PBE predicts that a (110)-oriented NiSi$_{2}$ surface (No. 225) (7.7 Å thin film) has a mean distance to the nearest neighbour of 2.335 Å, a distance between the film's outermost nuclei of 5.754 Å and a shortest distance between two atoms of 2.294 Å. SevenNet-l3i5 (machine-learned potential) gives a neutral selenium vacancy (next to 3 Cd and 1 Zn) in ZnCdSSe (No. 156) (32-atom host supercell, chemical potentials taken from the elemental phases) a formation energy of 2.2 eV. r²SCAN predicts that CsAsF$_{6}$ (No. 148) has a volume of 17 Å³/atom. HSE06@PBE gives a nanosheet of MoSeS (No. 6) (2L) a theoretical smallest direct gap of 1.949 eV. PBEsol gives a neutral sulfur vacancy in In$_{2}$CS (No. 156) (36-atom host supercell, chemical potentials taken from the elemental phases) a formation energy of 2.4 eV. PBEsol gives CuZr (Pm-3m) a volume of 17 Å³/atom. Experiment gives Ge3N4 (phase not stated) a formation enthalpy of -65.3 kJ/mol (298 K). PBEsol predicts that phenacite-type Ge$_{3}$N$_{4}$ (remark: doubtful: it includes the strain energy of another functional's geometry) has a formation energy of -0.1 eV/atom. PBEsol predicts that Si substituting for Al (site 1 of 2) in ScGaAl2N4 (P3m1) (1 in 8) has a lattice constant a of 3.195 Å, a lattice constant c of 10.46 Å, a mean distance from the doped site to its 4 nearest neighbours of 1.799 Å and a change in volume per atom of -0.387 %. SevenNet-0 (machine-learned potential) predicts that potassium incorporated on the barium sublattice in cubic SnBaO$_{3}$ (No. 221) (site fraction 1/8) has a substitution energy of 3.8 eV. PBE+D3 predicts that germanium incorporated on the gallium sublattice (next to 2 P and 2 Sb) in AlGa$_{3}$PSb$_{3}$ (No. 8) (dopant: Ge, 16.7%) has a theoretical gap between filled and empty levels of 0.000 eV. In the lab, the (111) surface of W (Im-3m) shows a work function of 4.39 eV (single crystal, (111) face, Smith data set). LDA predicts that a (111)-oriented W surface (5.5 Å thin film) has a work function of 4.5 eV. r²SCAN gives a neutral N vacancy in willemite-II Si3N4 (I-43d) (28-atom cell) a net spin moment of the cell of 1 μB and a largest spin moment on one atom of 0.105 μB. Experiment gives Ga4InN5 (alloy, P63mc) a band gap of 2.58 eV (film, 51 nm, band-edge photoluminescence peak). PBEsol gives selenium incorporated on the nitrogen sublattice (next to 4 Ga) in Ga$_{4}$InN$_{5}$ (No. 82) (site fraction 1/15) a theoretical widest gap near the Fermi level of 0.859 eV and a theoretical gap between filled and empty levels of 0.000 eV. RPBE predicts that a (110) film of MnFePdSi (about 8 Å thick, with Cu for the outermost Fe) has a theoretical band gap of 0.0 eV. PBEsol predicts that Fe substituting for Ti in Ba2SnTiO6 (Fm-3m) (1 in 4) (remark: doubtful) has a net spin moment of the cell of 4 μB. r²SCAN gives lanthanum incorporated on the actinium sublattice in PbZnAc$_{2}$ (No. 225) (site fraction 1/16) a lattice constant a of 8.087 Å, a mean distance from the doped site to its 8 nearest neighbours of 3.462 Å and a change in volume per atom of -0.695 %. In experiments on MgO (Fm-3m), the surface energy is 1.2 J/m² (experimental). PBE predicts that a (110)-oriented MgO surface (4.5 Å thin film) (remark: doubtful: it includes the strain energy of another functional's geometry) has a surface energy of 2.3 J/m2. PBE+D2 gives a (001)-oriented FeSi-type RuSi surface (No. 198) (9.4 Å thin film) a work function of 4.6 eV. PET-OMat-S (machine-learned potential) gives a (10-10)-oriented surface of lonsdaleite (C) (slab thickness 4.4 Å, H-passivated) a surface energy relative to the bulk and H2 molecules of -0.857 J/m². PBE predicts that magnesium incorporated on the silicon sublattice (site 4 of 4) in SnSi$_{4}$ (No. 12) (site fraction 1/24) (remark: doubtful) has a net spin moment of the cell of 0.394 μB and a largest spin moment on one atom of 0.039 μB. PBE gives Sc substituting for Zr in HfZrO4 (P21) (1 in 4) (remark: doubtful: the moment doesn't fit the electron count, so bands are partly filled on this k-mesh) a net spin moment of the cell of 0.609 μB and a largest spin moment on one atom of 0.095 μB. LDA predicts that a nanosheet of SnGeS$_{2}$ (No. 26) (layer number N = 1) has a cleavage energy of 0.6 J/m2. optB88-vdW gives a (001)-oriented orthorhombic PtSi surface (No. 62) (11.8 Å thin film) a density of states within about 0.2 eV of the Fermi level of 0.278 states/eV per atom. vdW-DF-C09 gives a nanosheet of GaInSe$_{2}$ (No. 156) (2L) an electron affinity of 4.7 eV.